DFT results

TaSnPtS₆ (Cm) by BEEF-vdW -> density of states within about 0.2 eV of the Fermi level 0.377 states/eV per atom
Pb₃SnS₄ (C2/m), biaxial ε∥ = -1.5%, (001) plane by SevenNet-l3i5 (machine-learned potential) -> energy relative to the unstrained cell 3.357 meV/atom, mean in-plane stress, positive in tension -1.356 GPa
wurtzite GaN (P63mc), +1.2% uniaxial strain along [11-20] by Tersoff (force field) -> volume 11.4 Å³/atom [experiment: unstrained GaN (P63mc): volume = 11.52 Å³/atom (diffraction)]
ordered PbCdS₁.₅Se₀.₅ (R3̄m) by PET-MAD-S 1.6 (machine-learned potential) -> bulk modulus 64 GPa
ordered HfTa₀.₅Nb₀.₅S₂Se₂ (C2/m) by HSE06+D3(BJ) -> density of states within about 0.4 eV of the Fermi level 0.311 states/eV per atom
In3YSb2Te6 (Cm) by N12-SX -> volume 34.8 Å³/atom
CaYIr4 (F-43m), +1% biaxial strain in the (001) plane by PBEsol -> volume 17.7 Å³/atom
rhombohedral BiAlO₃ (R3c), biaxial ε∥ = +2.4%, (112̄0) plane by optB88-vdW -> volume 11.9 Å³/atom
LaAuAs (P3m1) by LDA -> density of states within about 0.2 eV of the Fermi level 0.652 states/eV per atom, mean Fermi velocity 3.674 10⁵ m/s
YInGaAlSb4 (Pm) by LDA -> formation energy -0.19 eV/atom
InBPSb (R3m) by optB86b-vdW (remark: doubtful: it includes the strain energy of another functional's geometry) -> formation energy 0.25 eV/atom
zincblende ZnS by AFQMC -> bulk modulus 85 GPa [experiment: bulk modulus = 77 GPa (zincblende, low-temperature limit)]
TaP (I4₁md), biaxial ε∥ = +0.8%, (001) plane by vdW-DF2 (remark: without LO-TO splitting) -> highest zone-center phonon 379 cm-1 [experiment: unstrained TaP (I41md): highest zone-centre phonon = 411 cm⁻¹ (single crystal, Raman at room temperature)]
BeZn₄S₅ (I4̄m2), biaxial ε∥ = +1.2%, (001) plane by r2SCAN -> energy relative to the unstrained cell 1.735 meV/atom, mean in-plane stress, positive in tension 1.237 GPa
SrBi₂S₄ (Cmcm) by PET-OMat-S (machine-learned potential) -> volume 26.8 Å³/atom
chalcopyrite CuGaS₂ (I4̄2d), +1.5% (001) biaxial strain, out-of-plane dimension fixed by PET-MAD-S 1.6 (machine-learned potential) (remark: without LO-TO splitting) -> highest zone-center phonon 332 cm-1 [experiment: unstrained CuGaS2 (chalcopyrite, I-42d): highest zone-centre phonon = 372 cm⁻¹ (Raman spectroscopy)]